Simulation summary

In the lab, unstrained V3Ir (Pm-3n) shows a volume of 13.70 Å³/atom (diffraction). At the DFT-PBEsol level, A15 V₃Ir (-1.2% biaxial strain in the (110) plane) shows an average volume per atom of 13.1 Å3/atom.
At the DFT-PBEsol level, HfCdGa₂ in P4/mmm (on the lattice of HfZnGa2) shows a c13 of 109.5 GPa, a c33 of 261.0 GPa, a c44 of 74.67 GPa, a Voigt-Reuss-Hill Poisson ratio ν_VRH of 0.297, a longitudinal acoustic velocity (polycrystalline average) of 4.920 km s⁻¹ and an isotropic aggregate VS of 2.642 km s⁻¹.